{"formula": "GdNiAs", "sg": "P6_3/mmc, No. 194", "case": "fixed LaNiAs cell", "xc": "hybrid DFT (HSE06)", "theoretical band-gap energy [eV]": 0.00}
{"formula": "ringwoodite (Mg2SiO4)", "case": "uniaxial strain ε = +3% along [111]", "xc": "DFT-PBEsol", "remark": "without LO-TO splitting", "maximum zone-center phonon frequency (no LO-TO splitting) [cm-1]": 800, "lab value": "unstrained Mg2SiO4 (Fd-3m): highest zone-centre phonon 834 cm⁻¹ (Raman)"}